Relaxed structures from a DFT study of interstitial Pt in MoSi2 (P6222)

They can include metastable forms and reference structures, such as a clean host or a free molecule. Learned potentials proposed many of the starting structures, and made any amorphous part.

A periodic cell (Mo24PtSi48, charge +2), relaxed in r2SCAN with forces of up to 0.17 eV/Å left:
73
Lattice="0 -7.9397 -6.5772 0 -7.9397 6.5772 -9.1679 0 -6.5772" pbc="T T T"
Si -8.06 -8.602 -10.958
Mo -8.03 -9.928 -8.768
Si -7.994 -4.608 -8.77
Si -8.055 -7.302 -8.743
Mo -5.731 -5.956 -8.676
Si -5.696 -8.671 -8.641
Si -7.373 -13.256 -6.951
Si -6.851 -10.641 -6.555
Si -9.145 -9.255 -6.561
Si -4.572 -9.267 -6.567
Mo -2.305 -7.947 -6.566
Si -9.146 -6.657 -6.567
Si -4.566 -6.651 -6.559
Si -6.892 -5.259 -6.558
Mo -9.15 -3.962 -6.567
Si -6.883 -2.644 -6.567
Mo -6.868 -7.955 -6.549
Mo -4.589 -3.956 -6.549
Pt -5.73 -13.895 -5.716
Si -8.023 -11.284 -4.397
Si -3.402 -11.246 -4.382
Mo -1.148 -9.924 -4.382
Si -8.045 -8.61 -4.379
Si -3.458 -8.637 -4.435
Si -5.726 -7.291 -4.375
Si -1.142 -7.294 -4.359
Mo -8.022 -5.964 -4.39
Mo -3.44 -5.943 -4.392
Si -5.734 -4.617 -4.37
Si -1.164 -4.633 -4.362
Si -8.004 -3.273 -4.436
Si -3.416 -3.298 -4.38
Mo -8.093 -13.933 -4.319
Mo -5.734 -9.911 -4.35
Mo -5.73 -1.996 -4.35
Si -5.776 -15.416 -4.092
Si -5.691 -12.373 -4.093
Si -3.351 -7.372 -2.378
Si -8.12 -4.537 -2.377
Si -3.47 -15.242 -2.195
Mo -1.147 -13.889 -2.168
Si -3.411 -12.552 -2.168
Si -1.218 -11.238 -2.179
Mo -8.058 -9.948 -2.223
Mo -3.434 -9.923 -2.189
Si -5.689 -8.573 -2.163
Si -1.079 -8.614 -2.179
Si -8.1 -7.32 -2.209
Mo -5.731 -5.958 -2.209
Mo -1.152 -5.961 -2.168
Si -3.365 -4.593 -2.21
Si -5.779 -3.338 -2.163
Si -1.155 -3.308 -2.21
Mo -3.406 -1.964 -2.222
Si -5.768 -11.182 -2.065
Si -4.082 -6.593 -0.369
Mo -6.985 -8.061 -0.071
Mo -4.471 -3.851 -0.069
Si -0.091 -14.67 0.033
Si -2.311 -13.192 0.01
Mo -0.058 -11.873 0.001
Si -2.312 -10.596 0.018
Si -4.605 -9.208 0.021
Mo -2.227 -7.978 0.002
Si -2.195 -5.18 0.033
Si -2.268 -2.638 -0.018
Si -0.022 -1.333 -0.018
Mo -1.148 -9.923 2.173
Si -3.44 -8.566 2.182
Si -1.129 -7.276 2.214
Si -1.152 -4.615 2.221
Mo -3.371 -5.918 2.255
Si -1.141 -8.604 4.369

A periodic cell (Mo24PtSi48), relaxed in r2SCAN with forces of up to 0.15 eV/Å left:
73
Lattice="0 -7.9397 -6.5772 0 -7.9397 6.5772 -9.1679 0 -6.5772" pbc="T T T"
Pt -9.167 -7.939 -12.062
Si -7.627 -8.555 -10.653
Si -7.961 -4.604 -8.762
Mo -8.002 -9.946 -8.717
Si -5.692 -8.577 -8.742
Si -8.056 -7.229 -8.706
Mo -5.697 -5.933 -8.739
Si -8.934 -14.238 -6.895
Mo -2.413 -8.019 -6.661
Si -6.793 -13.175 -6.579
Mo -9.165 -11.874 -6.581
Mo -4.585 -11.909 -6.559
Si -6.857 -10.61 -6.566
Si -4.615 -9.251 -6.594
Mo -6.882 -7.931 -6.571
Si -9.166 -6.65 -6.556
Si -4.586 -6.658 -6.59
Si -6.871 -5.254 -6.571
Si -6.88 -2.62 -6.571
Mo -4.583 -3.97 -6.543
Si -5.641 -15.158 -4.395
Si -7.985 -11.268 -4.378
Mo -5.733 -9.918 -4.394
Si -3.53 -8.659 -4.391
Si -8.034 -8.594 -4.408
Si -5.721 -7.277 -4.399
Mo -3.467 -5.953 -4.389
Mo -8.025 -5.944 -4.394
Si -1.129 -4.676 -4.405
Si -5.781 -4.591 -4.389
Si -8.04 -3.263 -4.406
Si -3.389 -3.347 -4.39
Mo -5.704 -1.987 -4.39
Mo -7.908 -13.821 -4.304
Si -5.73 -12.539 -4.345
Si -3.442 -11.281 -4.347
Mo -1.264 -9.996 -4.307
Si -1.542 -7.322 -4.081
Si -8.003 -7.322 -2.264
Si -3.496 -15.239 -2.206
Mo -1.166 -13.88 -2.247
Si -3.433 -12.576 -2.16
Si -1.213 -11.276 -2.185
Si -5.741 -11.244 -2.161
Mo -8.008 -9.941 -2.246
Mo -3.478 -9.948 -2.162
Si -5.678 -8.581 -2.205
Si -3.481 -7.305 -2.167
Mo -5.692 -5.921 -2.234
Si -7.966 -4.59 -2.235
Si -3.443 -4.619 -2.193
Si -1.208 -3.352 -2.237
Si -5.73 -3.323 -2.194
Mo -3.481 -2.019 -2.235
Si -1.119 -8.65 -2.13
Mo -1.173 -5.937 -2.14
Si -0.239 -1.642 -0.318
Mo -6.755 -7.861 -0.085
Si -2.288 -13.259 0.005
Si -2.297 -10.626 0.008
Si -4.583 -9.222 -0.013
Si -0.003 -9.227 0.02
Mo -2.286 -7.947 0.007
Si -4.553 -6.628 -0.019
Si -2.311 -5.269 0.011
Mo -0.004 -4.006 -0.006
Si -2.378 -2.705 -0.002
Mo -1.146 -9.932 2.183
Si -3.449 -8.602 2.179
Si -1.135 -7.285 2.168
Mo -3.44 -5.961 2.183
Si -1.185 -4.609 2.201
Si -1.171 -8.559 4.312

A periodic cell (Mo24PtSi48, charge -2), relaxed in r2SCAN with forces of up to 0.27 eV/Å left:
73
Lattice="0 -7.9397 -6.5772 0 -7.9397 6.5772 -9.1679 0 -6.5772" pbc="T T T"
Pt -9.11 -7.924 -12.066
Si -7.598 -8.537 -10.645
Mo -7.971 -9.937 -8.708
Si -5.669 -8.554 -8.749
Si -8.039 -7.225 -8.681
Mo -5.672 -5.918 -8.707
Si -7.955 -4.569 -8.726
Si -8.918 -14.221 -6.891
Mo -2.39 -8.001 -6.679
Mo -9.149 -11.863 -6.59
Mo -4.572 -11.909 -6.558
Si -6.838 -10.627 -6.56
Si -9.154 -9.213 -6.558
Si -4.595 -9.243 -6.597
Mo -6.865 -7.931 -6.561
Si -4.559 -6.655 -6.588
Si -6.852 -5.24 -6.563
Mo -9.157 -3.99 -6.578
Si -6.857 -2.609 -6.582
Si -6.763 -13.258 -6.529
Si -9.155 -6.648 -6.549
Mo -4.561 -3.957 -6.537
Si -5.697 -15.103 -4.461
Si -7.972 -11.268 -4.372
Mo -5.699 -9.915 -4.392
Si -8.021 -8.592 -4.406
Si -3.484 -8.644 -4.398
Si -5.69 -7.277 -4.404
Mo -8.007 -5.935 -4.394
Mo -3.435 -5.947 -4.402
Si -1.111 -4.654 -4.392
Si -5.764 -4.574 -4.392
Si -3.367 -3.337 -4.39
Si -8.019 -3.245 -4.4
Mo -5.686 -1.976 -4.382
Si -5.737 -12.539 -4.327
Si -3.426 -11.274 -4.35
Mo -1.23 -9.998 -4.293
Mo -7.933 -13.766 -4.17
Si -1.478 -7.273 -4.085
Mo -1.151 -13.875 -2.265
Mo -8.013 -9.95 -2.267
Si -8.004 -7.312 -2.277
Mo -5.659 -5.908 -2.265
Si -3.487 -15.22 -2.21
Si -3.414 -12.573 -2.159
Si -1.182 -11.273 -2.179
Si -5.727 -11.236 -2.159
Mo -3.442 -9.947 -2.173
Si -5.642 -8.596 -2.237
Si -3.45 -7.294 -2.171
Si -7.929 -4.587 -2.221
Si -3.427 -4.613 -2.192
Si -5.708 -3.316 -2.192
Si -1.191 -3.337 -2.234
Mo -3.466 -2.011 -2.236
Si -1.1 -8.638 -2.138
Mo -1.188 -5.927 -2.107
Si -0.209 -1.626 -0.315
Mo -6.697 -7.903 -0.22
Si -2.25 -13.253 0.003
Si -2.28 -10.618 0.005
Si -4.554 -9.215 -0.03
Mo -2.259 -7.946 0.01
Si -4.55 -6.645 -0.038
Si -2.309 -5.26 0.023
Si -2.361 -2.69 -0.001
Mo -1.14 -9.918 2.175
Si -3.455 -8.581 2.171
Si -1.127 -7.275 2.168
Mo -3.448 -5.947 2.181
Si -1.175 -4.594 2.201
Si -1.153 -8.554 4.307

A periodic cell (Mo24PtSi48, charge -2, atomic moments summing to 1.7 μB), relaxed in r2SCAN with forces of up to 0.17 eV/Å left:
73
Lattice="0 -7.9397 -6.5772 0 -7.9397 6.5772 -9.1679 0 -6.5772" pbc="T T T"
Pt -9.13 -7.943 -12.079
Si -7.613 -8.545 -10.646
Mo -7.982 -9.939 -8.707
Si -5.672 -8.562 -8.745
Si -8.039 -7.215 -8.692
Mo -5.68 -5.915 -8.723
Si -7.962 -4.568 -8.734
Si -8.92 -14.223 -6.891
Mo -2.389 -8.008 -6.677
Si -6.77 -13.205 -6.562
Mo -9.145 -11.863 -6.576
Mo -4.573 -11.911 -6.557
Si -6.835 -10.616 -6.565
Si -9.152 -9.213 -6.553
Si -4.587 -9.245 -6.6
Mo -6.865 -7.927 -6.569
Si -4.563 -6.652 -6.59
Si -6.864 -5.235 -6.563
Si -6.868 -2.612 -6.59
Si -9.154 -6.646 -6.545
Mo -4.569 -3.96 -6.54
Si -5.662 -15.131 -4.422
Si -7.958 -11.261 -4.38
Mo -5.683 -9.916 -4.409
Si -3.487 -8.651 -4.401
Si -8.006 -8.578 -4.414
Si -5.693 -7.273 -4.401
Mo -7.989 -5.947 -4.384
Mo -3.434 -5.947 -4.397
Si -1.114 -4.655 -4.393
Si -5.761 -4.582 -4.391
Si -8.017 -3.252 -4.401
Si -3.369 -3.338 -4.389
Mo -5.691 -1.978 -4.383
Si -5.722 -12.535 -4.334
Si -3.425 -11.272 -4.35
Mo -1.24 -9.99 -4.29
Mo -7.911 -13.787 -4.24
Si -1.494 -7.302 -4.083
Mo -1.153 -13.865 -2.258
Mo -7.999 -9.896 -2.307
Si -8 -7.309 -2.271
Si -3.48 -15.226 -2.207
Si -3.417 -12.569 -2.161
Si -1.191 -11.273 -2.18
Si -5.734 -11.228 -2.169
Mo -3.453 -9.943 -2.164
Si -5.651 -8.581 -2.228
Si -3.455 -7.295 -2.168
Mo -5.655 -5.904 -2.249
Si -7.941 -4.588 -2.23
Si -3.422 -4.61 -2.19
Si -5.708 -3.315 -2.195
Si -1.17 -3.329 -2.223
Mo -3.466 -2.01 -2.238
Si -1.101 -8.639 -2.129
Mo -1.176 -5.922 -2.125
Si -0.193 -1.664 -0.336
Mo -6.717 -7.877 -0.157
Si -2.262 -13.253 0.003
Si -2.282 -10.62 0.006
Si -4.566 -9.215 -0.022
Mo -2.262 -7.944 0.012
Si -4.542 -6.629 -0.027
Si -2.308 -5.26 0.023
Si -2.349 -2.702 -0.002
Mo -0.038 -4.02 0.058
Mo -1.141 -9.92 2.174
Si -3.443 -8.59 2.177
Si -1.122 -7.275 2.171
Mo -3.44 -5.955 2.187
Si -1.178 -4.605 2.207
Si -1.125 -8.553 4.311

A periodic cell (Mo24PtSi48, charge -4), relaxed in r2SCAN with forces of up to 0.21 eV/Å left:
73
Lattice="0 -7.9397 -6.5772 0 -7.9397 6.5772 -9.1679 0 -6.5772" pbc="T T T"
Pt -9.061 -7.989 -12.016
Si -7.556 -8.709 -10.57
Si -5.747 -8.623 -8.79
Si -8.053 -7.264 -8.693
Mo -5.684 -5.948 -8.737
Si -7.948 -4.583 -8.732
Mo -8.068 -9.895 -8.541
Si -8.959 -14.265 -6.848
Mo -2.379 -7.993 -6.692
Mo -9.162 -11.911 -6.553
Mo -4.575 -11.901 -6.56
Si -4.603 -9.224 -6.605
Si -4.572 -6.652 -6.603
Si -9.149 -6.626 -6.553
Si -6.848 -5.258 -6.569
Mo -9.144 -3.983 -6.597
Mo -4.546 -4.02 -6.585
Si -6.857 -2.618 -6.617
Si -6.783 -13.248 -6.549
Si -6.841 -10.639 -6.528
Mo -6.877 -7.906 -6.525
Mo -5.561 -1.932 -4.589
Si -5.693 -15.179 -4.459
Si -7.967 -11.287 -4.366
Mo -5.69 -9.92 -4.387
Si -8.024 -8.576 -4.396
Si -3.461 -8.647 -4.403
Si -5.676 -7.267 -4.404
Mo -3.426 -5.95 -4.404
Mo -8.017 -5.914 -4.385
Si -1.111 -4.666 -4.376
Si -5.759 -4.533 -4.414
Si -3.377 -3.335 -4.416
Si -7.988 -3.229 -4.371
Si -5.735 -12.56 -4.34
Si -3.421 -11.273 -4.348
Mo -7.935 -13.777 -4.191
Mo -1.21 -10.019 -4.243
Si -1.455 -7.259 -4.095
Mo -1.149 -13.883 -2.252
Mo -8.003 -9.944 -2.277
Si -8.006 -7.29 -2.263
Mo -5.665 -5.884 -2.278
Si -3.507 -15.235 -2.218
Si -3.406 -12.592 -2.178
Si -5.723 -11.257 -2.169
Mo -3.44 -9.942 -2.165
Si -5.641 -8.586 -2.243
Si -3.45 -7.279 -2.175
Si -7.937 -4.56 -2.199
Si -3.441 -4.597 -2.198
Si -1.207 -3.333 -2.228
Si -5.743 -3.25 -2.227
Mo -3.487 -2.005 -2.237
Si -1.188 -11.281 -2.145
Si -1.112 -8.614 -2.121
Mo -1.196 -5.908 -2.104
Si -0.212 -1.625 -0.33
Mo -6.689 -7.874 -0.219
Si -4.517 -9.18 -0.075
Si -2.257 -13.254 -0.002
Si -2.285 -10.635 0.011
Mo -2.253 -7.909 0.01
Si -4.55 -6.612 -0.037
Si -2.306 -5.239 0.024
Si -2.366 -2.66 0.015
Si -0.024 -9.184 0.061
Mo -1.147 -9.919 2.184
Si -3.434 -8.556 2.154
Si -1.124 -7.255 2.169
Mo -3.441 -5.934 2.177
Si -1.157 -4.587 2.211
Si -1.147 -8.543 4.299

A periodic cell (Mo24PtSi48, charge -4, atomic moments summing to 1.7 μB), relaxed in r2SCAN with forces of up to 0.14 eV/Å left:
73
Lattice="0 -7.9397 -6.5772 0 -7.9397 6.5772 -9.1679 0 -6.5772" pbc="T T T"
Pt -9.072 -7.998 -12.032
Si -7.563 -8.696 -10.576
Si -5.748 -8.627 -8.787
Si -8.055 -7.259 -8.693
Mo -5.689 -5.938 -8.741
Si -7.959 -4.578 -8.728
Mo -8.079 -9.891 -8.551
Si -8.943 -14.261 -6.855
Mo -2.374 -8.012 -6.67
Si -6.783 -13.215 -6.571
Mo -4.579 -11.905 -6.558
Si -4.599 -9.23 -6.607
Si -4.569 -6.649 -6.602
Si -6.859 -5.252 -6.564
Mo -4.553 -4.02 -6.582
Si -6.865 -2.625 -6.627
Mo -9.159 -11.909 -6.544
Si -6.844 -10.63 -6.535
Mo -6.872 -7.909 -6.531
Si -9.15 -6.625 -6.545
Mo -5.57 -1.932 -4.59
Si -5.67 -15.19 -4.431
Si -7.955 -11.284 -4.371
Si -3.426 -11.272 -4.352
Mo -5.675 -9.923 -4.404
Si -8.013 -8.565 -4.407
Si -3.473 -8.649 -4.4
Si -5.682 -7.262 -4.403
Mo -3.424 -5.952 -4.4
Mo -7.997 -5.928 -4.373
Si -1.113 -4.667 -4.38
Si -5.756 -4.539 -4.412
Si -3.376 -3.335 -4.414
Si -7.984 -3.228 -4.372
Si -5.723 -12.558 -4.339
Mo -1.232 -9.996 -4.264
Mo -7.912 -13.797 -4.226
Si -1.466 -7.287 -4.09
Mo -7.996 -9.89 -2.322
Si -8.009 -7.291 -2.266
Mo -5.656 -5.879 -2.268
Si -3.5 -15.242 -2.212
Mo -1.155 -13.874 -2.247
Si -3.412 -12.588 -2.177
Si -5.731 -11.251 -2.176
Si -1.196 -11.276 -2.153
Mo -3.447 -9.94 -2.163
Si -5.647 -8.572 -2.242
Si -3.453 -7.277 -2.172
Si -7.945 -4.559 -2.207
Si -3.434 -4.595 -2.197
Si -5.74 -3.251 -2.23
Si -1.179 -3.325 -2.22
Mo -3.487 -2.005 -2.235
Si -1.113 -8.614 -2.112
Mo -1.185 -5.905 -2.12
Si -0.189 -1.657 -0.348
Mo -6.704 -7.851 -0.184
Si -4.529 -9.181 -0.071
Si -2.264 -13.26 0
Si -2.288 -10.638 0.01
Mo -2.26 -7.91 0.012
Si -4.544 -6.602 -0.029
Si -2.308 -5.243 0.024
Si -2.347 -2.687 0.005
Si -0.024 -9.191 0.063
Mo -0.035 -4.008 0.055
Mo -1.151 -9.919 2.18
Si -3.428 -8.566 2.16
Si -1.125 -7.258 2.172
Mo -3.432 -5.943 2.18
Si -1.164 -4.598 2.218
Si -1.121 -8.545 4.307

A periodic cell (Mo24PtSi48, charge -3, atomic moments summing to 0.9 μB), relaxed in r2SCAN with forces of up to 0.19 eV/Å left:
73
Lattice="0 -7.9397 -6.5772 0 -7.9397 6.5772 -9.1679 0 -6.5772" pbc="T T T"
Pt -9.077 -7.986 -12.018
Si -7.556 -8.7 -10.581
Si -5.746 -8.626 -8.786
Si -8.054 -7.265 -8.704
Mo -5.682 -5.948 -8.748
Si -7.942 -4.599 -8.748
Mo -8.076 -9.892 -8.552
Si -8.951 -14.261 -6.854
Mo -2.384 -8.003 -6.673
Si -6.784 -13.203 -6.58
Mo -4.573 -11.895 -6.562
Si -4.605 -9.226 -6.604
Si -4.573 -6.651 -6.602
Si -9.146 -6.626 -6.554
Si -6.849 -5.261 -6.572
Mo -9.144 -3.991 -6.589
Mo -4.549 -4.019 -6.588
Si -6.856 -2.617 -6.611
Mo -9.161 -11.908 -6.545
Si -6.843 -10.623 -6.535
Mo -6.874 -7.906 -6.531
Mo -5.562 -1.936 -4.584
Si -5.651 -15.193 -4.423
Si -7.964 -11.286 -4.372
Mo -5.697 -9.918 -4.388
Si -8.021 -8.576 -4.396
Si -3.482 -8.65 -4.399
Si -5.686 -7.261 -4.402
Mo -8.015 -5.914 -4.386
Mo -3.435 -5.949 -4.394
Si -1.111 -4.675 -4.383
Si -5.758 -4.538 -4.413
Si -3.376 -3.338 -4.415
Si -7.988 -3.23 -4.376
Mo -7.903 -13.804 -4.253
Si -5.719 -12.555 -4.347
Si -3.423 -11.271 -4.348
Mo -1.229 -10.009 -4.261
Si -1.481 -7.288 -4.092
Mo -1.15 -13.88 -2.25
Mo -7.992 -9.938 -2.272
Si -8.004 -7.293 -2.256
Mo -5.67 -5.885 -2.264
Si -3.497 -15.239 -2.214
Si -3.405 -12.588 -2.177
Si -5.723 -11.258 -2.17
Si -1.195 -11.275 -2.15
Mo -3.45 -9.94 -2.161
Si -5.653 -8.573 -2.226
Si -3.458 -7.28 -2.172
Si -7.95 -4.555 -2.207
Si -3.438 -4.596 -2.199
Si -5.745 -3.251 -2.23
Si -1.2 -3.336 -2.231
Mo -3.483 -2.006 -2.234
Si -1.114 -8.618 -2.115
Mo -1.178 -5.91 -2.121
Si -0.21 -1.63 -0.327
Mo -6.71 -7.844 -0.153
Si -4.526 -9.179 -0.065
Si -2.265 -13.258 0
Si -2.284 -10.635 0.011
Mo -2.259 -7.906 0.01
Si -4.543 -6.599 -0.028
Si -2.299 -5.242 0.018
Si -2.361 -2.67 0.01
Si -0.023 -9.19 0.061
Mo -1.143 -9.922 2.186
Si -3.423 -8.564 2.16
Si -1.122 -7.259 2.17
Mo -3.43 -5.934 2.178
Si -1.154 -4.591 2.21
Si -1.145 -8.544 4.306

A periodic cell (Mo24PtSi48, charge -1, atomic moments summing to 0.8 μB), relaxed in r2SCAN with forces of up to 0.14 eV/Å left:
73
Lattice="0 -7.9397 -6.5772 0 -7.9397 6.5772 -9.1679 0 -6.5772" pbc="T T T"
Si -7.635 -8.556 -10.653
Si -7.963 -4.595 -8.753
Mo -7.997 -9.944 -8.711
Si -5.691 -8.573 -8.744
Si -8.055 -7.226 -8.704
Mo -5.697 -5.929 -8.739
Si -8.942 -14.223 -6.898
Mo -2.425 -8.009 -6.671
Si -6.791 -13.183 -6.576
Mo -9.153 -11.86 -6.56
Mo -4.585 -11.908 -6.56
Si -6.853 -10.611 -6.563
Si -4.612 -9.247 -6.599
Mo -6.887 -7.934 -6.566
Si -4.586 -6.66 -6.593
Si -6.874 -5.256 -6.57
Si -6.883 -2.615 -6.578
Mo -4.583 -3.97 -6.544
Pt 0 -7.938 -5.495
Si -5.654 -15.153 -4.404
Si -7.981 -11.268 -4.379
Mo -5.715 -9.922 -4.396
Si -3.517 -8.666 -4.403
Si -8.029 -8.595 -4.404
Si -5.716 -7.28 -4.399
Mo -3.465 -5.954 -4.391
Mo -8.016 -5.947 -4.397
Si -1.133 -4.673 -4.4
Si -5.78 -4.591 -4.392
Si -8.037 -3.266 -4.401
Si -3.389 -3.347 -4.392
Mo -5.706 -1.985 -4.393
Mo -7.92 -13.813 -4.29
Si -5.731 -12.542 -4.343
Si -3.44 -11.278 -4.345
Mo -1.253 -10.006 -4.293
Si -1.537 -7.323 -4.079
Mo -1.163 -13.881 -2.273
Mo -8.009 -9.937 -2.269
Si -8.02 -7.322 -2.263
Si -3.494 -15.233 -2.209
Si -3.427 -12.577 -2.164
Si -1.21 -11.285 -2.176
Si -5.746 -11.243 -2.164
Mo -3.477 -9.951 -2.162
Si -5.679 -8.587 -2.208
Si -3.481 -7.308 -2.169
Mo -5.688 -5.918 -2.24
Si -7.97 -4.595 -2.229
Si -3.442 -4.619 -2.192
Si -5.731 -3.323 -2.193
Si -1.205 -3.347 -2.23
Mo -3.486 -2.021 -2.241
Si -1.121 -8.655 -2.126
Mo -1.177 -5.938 -2.134
Si -0.228 -1.655 -0.318
Mo -6.746 -7.87 -0.095
Si -2.285 -13.265 -0.002
Si -2.293 -10.625 0.008
Si -4.582 -9.22 -0.016
Si -0.001 -9.221 0.026
Mo -2.281 -7.945 0.011
Si 0 -6.657 0.027
Si -4.557 -6.631 -0.023
Si -2.317 -5.267 0.015
Mo -0.016 -4.019 0.016
Si -2.379 -2.696 0.001
Mo -1.154 -9.93 2.182
Si -3.454 -8.597 2.179
Si -1.139 -7.285 2.172
Mo -3.458 -5.958 2.181
Si -1.188 -4.61 2.199
Si -1.154 -8.56 4.316

A periodic cell (Mo24PtSi48, charge +1, atomic moments summing to 0.9 μB), relaxed in r2SCAN with forces of up to 0.11 eV/Å left:
73
Lattice="0 -7.9397 -6.5772 0 -7.9397 6.5772 -9.1679 0 -6.5772" pbc="T T T"
Si -8.064 -8.597 -10.958
Mo -8.028 -9.93 -8.77
Si -8 -4.607 -8.771
Si -8.051 -7.3 -8.744
Mo -5.732 -5.956 -8.681
Si -5.699 -8.679 -8.64
Si -7.362 -13.266 -6.946
Si -6.851 -10.643 -6.556
Si -9.144 -9.258 -6.561
Si -4.569 -9.266 -6.567
Mo -2.304 -7.948 -6.567
Si -9.145 -6.66 -6.569
Si -4.568 -6.65 -6.561
Si -6.89 -5.259 -6.561
Mo -9.152 -3.962 -6.567
Si -6.888 -2.644 -6.567
Mo -6.869 -7.957 -6.549
Mo -4.588 -3.953 -6.549
Pt -5.73 -13.895 -5.682
Si -8.021 -11.282 -4.398
Si -3.396 -11.251 -4.381
Mo -5.732 -9.904 -4.355
Mo -1.147 -9.923 -4.382
Si -8.046 -8.606 -4.379
Si -3.459 -8.634 -4.434
Si -5.721 -7.287 -4.378
Si -1.144 -7.293 -4.358
Mo -8.027 -5.962 -4.395
Mo -3.436 -5.945 -4.397
Si -5.741 -4.622 -4.374
Si -1.163 -4.632 -4.363
Si -8.002 -3.276 -4.436
Si -3.414 -3.303 -4.38
Mo -5.732 -2.002 -4.356
Mo -8.104 -13.927 -4.315
Si -5.768 -15.434 -4.087
Si -5.694 -12.354 -4.088
Si -3.354 -7.373 -2.374
Si -8.115 -4.538 -2.372
Si -3.466 -15.244 -2.195
Mo -1.144 -13.89 -2.166
Si -3.414 -12.554 -2.167
Si -1.215 -11.24 -2.177
Mo -8.059 -9.95 -2.225
Mo -3.436 -9.922 -2.192
Si -5.693 -8.572 -2.168
Si -1.081 -8.612 -2.176
Si -8.094 -7.312 -2.21
Mo -5.732 -5.957 -2.22
Mo -1.154 -5.961 -2.166
Si -3.373 -4.602 -2.21
Si -5.773 -3.34 -2.168
Si -1.156 -3.31 -2.207
Mo -3.406 -1.964 -2.224
Si -5.765 -11.174 -2.063
Si -4.095 -6.586 -0.365
Mo -6.982 -8.061 -0.072
Mo -4.473 -3.848 -0.068
Si -0.087 -14.671 0.033
Si -2.312 -13.19 0.007
Mo -0.056 -11.874 0.001
Si -2.312 -10.592 0.017
Si -4.605 -9.207 0.02
Mo -2.229 -7.976 0.002
Si -2.202 -5.18 0.033
Si -2.271 -2.636 -0.019
Si -0.018 -1.335 -0.02
Mo -1.148 -9.923 2.175
Si -3.441 -8.568 2.18
Si -1.13 -7.277 2.212
Si -1.15 -4.617 2.222
Mo -3.36 -5.924 2.26
Si -1.141 -8.602 4.371

A periodic cell (Mo24PtSi48), relaxed in r2SCAN with forces of up to 0.19 eV/Å left:
73
Lattice="0 -7.9397 -6.5772 0 -7.9397 6.5772 -9.1679 0 -6.5772" pbc="T T T"
Si -8.041 -8.675 -11.021
Si -7.63 -7.338 -9.081
Mo -7.903 -10.023 -8.85
Si -5.629 -8.668 -8.754
Mo -5.696 -5.973 -8.773
Si -8.034 -4.693 -8.749
Pt -9.166 -7.961 -7.673
Si -9.148 -14.611 -6.601
Si -6.867 -13.226 -6.591
Mo -9.163 -11.959 -6.552
Si -6.773 -10.658 -6.584
Si -4.558 -9.268 -6.559
Mo -2.28 -7.951 -6.578
Si -4.565 -6.675 -6.57
Si -6.888 -5.34 -6.584
Mo -9.161 -3.957 -6.553
Si -6.854 -2.706 -6.585
Mo -6.749 -8.026 -6.486
Si -8.929 -9.595 -6.254
Si -5.693 -15.264 -4.409
Mo -7.996 -13.896 -4.44
Si -5.72 -12.57 -4.379
Si -3.44 -11.282 -4.38
Mo -1.167 -9.956 -4.441
Si -3.47 -8.59 -4.408
Si -5.678 -7.305 -4.372
Si -1.119 -7.235 -4.449
Mo -3.469 -5.948 -4.421
Si -5.728 -4.653 -4.408
Si -1.207 -4.617 -4.386
Si -7.954 -3.355 -4.389
Si -3.43 -3.319 -4.41
Mo -5.692 -2.023 -4.42
Si -7.968 -11.302 -4.338
Mo -5.69 -9.972 -4.349
Si -7.982 -8.579 -4.311
Mo -8.003 -5.953 -4.332
Si -1.535 -8.569 -2.51
Mo -1.263 -5.893 -2.271
Si -3.451 -15.235 -2.178
Mo -1.139 -13.9 -2.181
Si -3.377 -12.55 -2.185
Si -5.786 -11.304 -2.185
Si -1.128 -11.219 -2.172
Mo -8.024 -9.953 -2.182
Mo -3.466 -9.942 -2.198
Si -5.712 -8.62 -2.176
Si -8.043 -7.305 -2.168
Si -3.536 -7.247 -2.174
Mo -5.725 -5.978 -2.186
Si -7.976 -4.628 -2.193
Si -3.434 -4.615 -2.225
Si -5.73 -3.359 -2.227
Si -1.188 -3.347 -2.192
Mo -3.439 -1.998 -2.185
Si -2.304 -13.205 -0.008
Mo -4.579 -11.924 -0.022
Si -2.267 -10.569 -0.006
Si -4.592 -9.238 0.008
Mo -6.877 -7.961 -0.001
Si -4.601 -6.644 0.02
Si -2.384 -5.256 -0.005
Mo -4.579 -3.987 -0.002
Si -2.29 -2.688 -0.011
Si -0.008 -1.303 -0.023
Mo -2.415 -7.887 0.097
Si -0.221 -6.32 0.318
Mo -1.159 -9.96 2.249
Si -3.483 -8.607 2.209
Mo -3.469 -5.94 2.229
Si -1.192 -4.611 2.24
Si -1.177 -7.332 2.264
Si -1.12 -8.609 4.41
